DFT results

Calculations on Sc6Ru5 (space group Immm) with MACE-MPA-0 (machine-learned potential) yield a volume of 17.9 Å³ per atom.
With rVV10, we obtain for a neutral Se vacancy (site 2 of 5) in Hf4TaSe10 (space group P-3m1) (45-atom cell, from the pure elements) a formation energy of 3.52 eV.
Calculations on a nanosheet of NiRe2O8 (space group P-3m1) (1-layer slab) with HISS yield a mean electron effective mass of 5.19 electron masses.
With HSE06, we obtain for a neutral Ge vacancy (site 1 of 2) in SnGe2Si5 (space group Pmm2) (32-atom cell) a theoretical gap between filled and empty levels of 0.000 eV.
With WC, we obtain for neutral Fe_Y in LaY2Fe9 (space group R-3m) (36-site supercell, all Δμ = 0 relative to the elemental phases) (remark: doubtful: it includes the strain energy of another functional's geometry) a formation energy of 0.91 eV.
With LDA, we obtain for Y7Ir2Te2 (space group Imm2) a density of states within about 0.4 eV of the Fermi level of 0.840 states/eV per atom.
Calculations on Rb2KAt3 (space group P-3m1) with PBEsol yield a formation energy of -1.44 eV per atom.
Calculations on Ti3Co2Pd2As4 (space group Pm) with BEEF-vdW yield a density of states within about 0.4 eV of the Fermi level of 0.690 states/eV per atom.
Calculations on Mn2Fe4Ni (space group R-3m) with MACE-MPA-0 (machine-learned potential) yield a volume of 10.8 Å³ per atom.
Calculations on a nanosheet of WMoS3Se with PBE0@PBE (remark: doubtful) yield an ionization potential of 6.44 eV.
Calculations on Rh_Mg in orthorhombic MgSiN2 (1 out of 8) with HSE06 yield a theoretical widest gap near the Fermi level of 2.391 eV, a theoretical gap between filled and empty levels of 2.391 eV, a net spin moment of the cell of 1 μB and a largest spin moment on one atom of 0.628 μB. In experiments on undoped MgSiN2 (wurtzite-type superstructure, orthorhombic, Pna21), the band gap is 5.6 eV (powder, X-ray absorption and emission spectroscopy).
Calculations on Li_Zn (site 3 of 5) in CdZn5Se3Te3 (space group Cm) (1 out of 15) with PET-MAD-S 1.6 (machine-learned potential) yield a substitution energy of -0.53 eV.
With r²SCAN+SOC, we obtain for Ga_Ir in L10 VIr (space group P4/mmm) (12.5% Ga-doped) a density of states within about 0.4 eV of the Fermi level of 0.881 states/eV per atom.
With AM05, we obtain for Ni_Cu in Mg2IrCuO6 (space group R3) (1 out of 4) (remark: doubtful: it includes the strain energy of another functional's geometry) a substitution energy of -0.58 eV.
With optB86b-vdW, we obtain for the (11-20) facet of TiWP2 (space group P-3m1) (d_slab = 11.2 Å) a work function of 4.58 eV.
With HSE06, we obtain for Nb8Mn3Fe5 (space group Pm-3m) a net magnetic moment of 0.62 μB per atom.
With r²SCAN+D3(BJ), we obtain for O_N (site 2 of 8) in ordered In0.125Al0.875N (space group Pm) (1 out of 16) (remark: doubtful: it includes the strain energy of another functional's geometry) a substitution energy of 0.01 eV.
With HISS, we obtain for the (0001) facet of Pd3Te2 (space group R32) (d_slab = 7.9 Å) (remark: doubtful: it includes the strain energy of another functional's geometry) a surface energy of 1.15 J/m².
With HSE06, we obtain for neutral Se_Sb in Ag3SbSe3 (space group R-3) (28-atom supercell) a theoretical widest gap near the Fermi level of 0.347 eV and a theoretical gap between filled and empty levels of 0.000 eV.
Calculations on neutral V_Nb (site 3 of 5) in Nb12Al3Sn (space group Pmmm) (32-atom supercell) with HSE06 yield a density of states within about 0.4 eV of the Fermi level of 0.864 states/eV per atom.
With r2SCAN, we obtain for Na2MoWIn4F12 (space group I4/mmm) (remark: doubtful: two programs disagree under PBEsol) a density of states within about 0.4 eV of the Fermi level of 0.086 states/eV per atom, a spin polarisation near the Fermi level of 81.27 % and a largest spin moment on one atom of 2.525 μB.
With PBEsol, we obtain for the (010) facet of TiAl5 (space group C2/m) (d_slab = 17.1 Å) a density of states within about 0.2 eV of the Fermi level of 0.590 states/eV per atom.
Calculations on the (010) surface of WMo4Ge10 (space group Fmmm) (8.2 Å film) with HSEsol yield a theoretical band gap of 0.00 eV.
Calculations on a neutral Sr vacancy in SrIrNiZn (space group R3m) (32-atom cell, from the pure elements) with r2SCAN yield a formation energy of 2.91 eV.